Benchmark for ThZr2F12 (C2/m)

Volume: calculated: PBE0 13.74 Å³/atom; DFT-r2SCAN 13.74 Å³/atom | lab: 13.59 Å³/atom (293 K, diffraction)